V₈GeSi₉As₆ [Cm] / r2SCAN / volume 14.2 Å³ per atom
TlCaAl₃Si₅O₁₆ [P1̄] / r2SCAN+rVV10 / volume 13.8 Å³ per atom
LiMgNiZn3 [C2] / HSE06 / volume 15.1 Å³ per atom
germanium monosulfide [P2₁3] / r2SCAN / volume 23.2 Å³ per atom [observed: GeS (Pnma): volume 20.54 Å³/atom (diffraction)]
KV₂O₅ [P2₁/c] / r2SCAN / volume 16.2 Å³ per atom
Cd₄Ta₂O₉ [Cc] / r2SCAN / volume 12.7 Å³ per atom
Zr2Ta2In2C3 [P-3m1] / r2SCAN / volume 15.5 Å³ per atom
Ba₂AgO₃ [Pbcm] / r2SCAN / volume 18.2 Å³ per atom
defect chalcopyrite mercury thiogallate / r2SCAN+rVV10 / volume 22.4 Å³ per atom [observed: volume 22.21 Å³/atom (diffraction)]
K₂MoTe₂ [Cmce] / r2SCAN / volume 35.0 Å³ per atom
MgTiTeO₆ [P3̄1c] / r2SCAN / volume 11.1 Å³ per atom
LaPd3Si [P4mm] / r2SCAN / volume 18.8 Å³ per atom
K₃BiS₃ [P2₁3] / r2SCAN / volume 30.4 Å³ per atom [observed: volume 30.13 Å³/atom (298 K, diffraction)]
Nb₂MnFeRuSi [P2₁/m] / r2SCAN / volume 14.1 Å³ per atom
Mg10Sb2Te7 [I-4m2] / r2SCAN+rVV10 / volume 32.2 Å³ per atom
KHf₁₂B₁₆Bi₇ [Pm] / r2SCAN+rVV10 / volume 16.2 Å³ per atom
Zr₁₉N₂₀ [R3̄m] / r2SCAN / volume 12.2 Å³ per atom
Pt3Pb7 [Im-3m] / r2SCAN / volume 25.4 Å³ per atom
Na₂SnGeP₂ [Pmn2₁] / r2SCAN+rVV10 / volume 23.2 Å³ per atom
GdAl₂₃GeSi₅O₄₈ [Pm] / r2SCAN / volume 9.7 Å³ per atom
AcRhAsO [P4/nmm] / r2SCAN / volume 19.6 Å³ per atom
Cu₄Mg₃WO₈ [R3̄m] / HSE06 / volume 11.8 Å³ per atom
antiperovskite Ca₃PN [Pnma] / r2SCAN / volume 20.8 Å³ per atom [observed: Ca3PN (Pm-3m): volume 21.16 Å³/atom (diffraction)]
La₃SnN [R3̄m] / r2SCAN / volume 26.9 Å³ per atom